First-principles data

When VO2 (space group Pmc21) (at 3 GPa) is calculated with PET-OMat-S (machine-learned potential) (remark: not the ground state; doubtful: it relaxed to a cell whose proportions differ from the given one's by over 8%), the volume is 11.1 Å³/atom. In the lab, VO2 (P21/c) at ambient pressure shows a volume of 9.84 Å³/atom (diffraction). When TeSeMoO9 (space group Amm2) is calculated with r2SCAN meta-GGA (remark: doubtful), the density of states within about 0.4 eV of the Fermi level is 0.217 states/eV per atom. When Pd3Au3Sn2 (space group R-3m) is calculated with DFT (PBE), the density of states within about 0.2 eV of the Fermi level is 0.426 states/eV per atom. We ran DFT (PBE) on YTaO$_{4}$ (space group P$\bar{4}$m2) (at a pressure of 7.5 GPa) and found that its calculated smallest direct gap is 2.752 eV. As measured, YTaO4 (C2/c) at ambient pressure has a band gap of 5.0 eV (transmittance). We ran r2SCAN meta-GGA on Au$_{2}$CuSn$_{3}$ (space group C2/m) and found that its density of states within about 0.4 eV of the Fermi level is 0.351 states/eV per atom. We ran SevenNet-l3i5 (machine-learned potential) on ZrSi (space group Fm$\bar{3}$m) and found that its bulk modulus is 132 GPa. We ran GFN1-xTB (tight binding) on ordered Ge$_{0.75}$Si$_{0.25}$ (space group P3m1) (uniaxially strained by +2.4% along [1$\bar{1}$00], zero transverse strain) and found that its energy relative to the unstrained cell is 5.213 meV/atom and its uniaxial stress, positive in tension is 2.844 GPa. When rock-salt LaS is calculated with DFT (PBEsol), the formation energy is -2.24 eV/atom. In experiments on it, the formation enthalpy is -456 kJ/mol (298 K). We ran SevenNet-l3i5 (machine-learned potential) on Sr$_{3}$Zr$_{2}$SnO$_{9}$ (space group P4/mmm) and found that its bulk modulus is 150 GPa. We ran PBE+D3(BJ) on ordered In$_{0.5}$Al$_{0.5}$N (space group P3m1) and found that its mean electron effective mass is 0.15 m_e. When Al$_{4}$NPAs$_{2}$ (space group Pmm2) is calculated with r2SCAN+rVV10, the density of states within about 0.2 eV of the Fermi level is 0.164 states/eV per atom. We ran DFT (PBEsol) on Hf$_{3}$Zr$_{3}$Al$_{6}$C$_{10}$ (space group P$\bar{3}$m1) (uniaxial strain ∥ [0001]: -2%) and found that its density of states within about 0.4 eV of the Fermi level is 0.092 states/eV per atom, its energy relative to the unstrained cell is 5.395 meV/atom and its uniaxial stress, positive in tension is -7.081 GPa. We ran DFT (PBE) on TaNbS5 (space group I4mm) and found that its density of states within about 0.2 eV of the Fermi level is 0.449 states/eV per atom. When In$_{2}$Al$_{4}$NP$_{5}$ (space group Cm) (uniaxial strain ∥ [100]: +1.5%) is calculated with r2SCAN meta-GGA, the calculated smallest direct gap is 0.229 eV. We ran optB88-vdW on WMoAgAl$_{5}$ (space group P4/mmm) (+1.2% equibiaxial strain in (100)) and found that its density of states within about 0.2 eV of the Fermi level is 0.201 states/eV per atom, its energy relative to the unstrained cell is 2.828 meV/atom and its mean in-plane stress, positive in tension is 2.340 GPa. When a sheet of ordered W$_{0.5}$Mo$_{0.5}$S$_{2}$ (+2% in-plane biaxial strain) is calculated with DFT (PBE), the energy relative to the unstrained cell is 11.33 meV/atom and the mean in-plane stress, positive in tension is 3.135 N/m.